1. Cu2 Ga1 Pd1 Sc4 (R-3m), (11-20) plane strained biaxially by -1%: r2SCAN average volume per atom 17.5 Å³ per atom
2. Co10CuPd (Cm): PET-OMat-S (machine-learned potential) average volume per atom 11.3 Å³ per atom
3. C6H6N2O2Te (P-1), at 1 GPa: r2SCAN+D3(BJ) average volume per atom 10.6 Å³ per atom
4. Ga2 Ir2 La1 (P4/nmm): HSE06 average volume per atom 18.9 Å³ per atom
5. Cd2 Mg1 S1 Se2 (P3m1): PET-OMat-S (machine-learned potential) average volume per atom 21.8 Å³ per atom
6. Hf1 O8 Sb2 Sr1 (P-3m1): MACE-MPA-0 (machine-learned potential) average volume per atom 17.3 Å³ per atom
7. Cu4 Ni3 Ru1 (Cmm2): PBEsol average volume per atom 11.3 Å³ per atom
8. Cd4ZnS5 (I-4m2), -1.6% biaxial strain in the (001) plane: LDA average volume per atom 22.6 Å³ per atom
9. Y2O2Te (I4/mmm), +1% biaxial strain in the (110) plane: r2SCAN average volume per atom 19.5 Å³ per atom
10. Al1 As2 B1 Ga1 P1 (P1), 56% unlike-species pairs, P1 ordering: r2SCAN average volume per atom 18.8 Å³ per atom
11. Al1 Au7 (P2/m): SevenNet-0 (machine-learned potential) average volume per atom 17.8 Å³ per atom
12. Ag5 Al4 (P6_3/mcm): r2SCAN average volume per atom 16.5 Å³ per atom
13. Ag2 F4 O2 Ru1 (C2/m), (010) plane strained biaxially by -1%: r2SCAN average volume per atom 14.4 Å³ per atom
14. Fe1 Mo1 Ta2 (Fm-3m): r2SCAN average volume per atom 15.4 Å³ per atom
15. CaPbTe2 (P4/mmm): HSE06 average volume per atom 33.7 Å³ per atom
16. Cu1 S2 Se1 Si1 (C2/m), (001) plane strained biaxially by +1.2%: r2SCAN+rVV10 average volume per atom 20.9 Å³ per atom
17. Au3 Ca2 In2 Pd1 (P3m1), under an applied pressure of 2 GPa: r2SCAN average volume per atom 21.3 Å³ per atom
18. Ni1 Ru3 W2 (Cm), (100) plane strained biaxially by -1.2%: r2SCAN average volume per atom 13.8 Å³ per atom
19. B2 Cr1 V1 (Amm2), (001) plane strained biaxially by +2.25%: PET-OMAD-S (machine-learned potential) average volume per atom 8.8 Å³ per atom
20. Cu1 F1 O2 (C222_1): SG4 average volume per atom 10.9 Å³ per atom
21. PbZnTe2 (R-3m), at 1 GPa: r2SCAN average volume per atom 28.2 Å³ per atom
22. zirconium silicon sulfide (P4/nmm), (110) plane strained biaxially by -3%: PBEsol average volume per atom 15.8 Å³ per atom [measured: unstrained ZrSiS (P4/nmm): volume = 16.86 Å³/atom (diffraction)]
23. Al1 Li2 Pd1 (F-43m): HSE06 average volume per atom 14.0 Å³ per atom [measured: volume = 13.72 Å³/atom (diffraction)]
24. Br3 Hg1 Tl1 (Pm-3m): r2SCAN average volume per atom 33.9 Å³ per atom
25. V2MoO6 (P-31m), +1.2% biaxial strain in the (0001) plane: r2SCAN average volume per atom 10.2 Å³ per atom
26. Al2 B1 In2 P5 (I-4m2): r2SCAN average volume per atom 20.5 Å³ per atom
27. Ca1 Cu1 O2 (Cmmm): r2SCAN+D3(BJ) average volume per atom 11.5 Å³ per atom
28. Ca1 P1 Pd2 Si1 (I4mm): r2SCAN average volume per atom 17.0 Å³ per atom
29. ordered Ta3W0.5Mo0.5 (I4/mmm): PET-OMAD-S (machine-learned potential) average volume per atom 17.1 Å³ per atom
30. Y2Mo2O7 pyrochlore, uniaxial strain ε = -0.8% along [001]: PBEsol average volume per atom 12.0 Å³ per atom [measured: unstrained Y2Mo2O7 (Fd-3m): volume = 12.17 Å³/atom (diffraction)]
31. La4NiO8 (Cmmm), +1% uniaxial strain along [001]: PET-OMat-S (machine-learned potential) average volume per atom 14.0 Å³ per atom
32. C2 Cr2 Mo3 N3 (I4mm): r2SCAN (remark: doubtful) average volume per atom 9.9 Å³ per atom